Benchmark for C3H7N2NaO5 (P212121)

Volume
- calculated, r2SCAN+rVV10: 8.85 Å³/atom
- lab: 9.22 Å³/atom (100 K, diffraction)